Calculated properties

orthorhombic Ba2YInTe5 [#36] | r²SCAN | atomic volume 37.2 Å³ per atom [observed: volume 35.49 Å³/atom (153 K, diffraction)]
orthorhombic BaTb2O4 [#62] | r²SCAN+rVV10 | atomic volume 15.6 Å³ per atom
BeGeP2 [I-42d] | r²SCAN | atomic volume 17.5 Å³ per atom
tetragonal Nb5Sb4 [#87] | GGA-PBEsol | atomic volume 20.7 Å³ per atom [observed: volume 21.02 Å³/atom (diffraction)]